Experimentally, unstrained V (Im-3m) has a volume of 13.83 Å³/atom (diffraction). According to PET-MAD-S 1.6 (machine-learned potential), V [Im-3m] (+1% biaxial strain in the (110) plane) has a mean atomic volume of 14 Å^3/atom.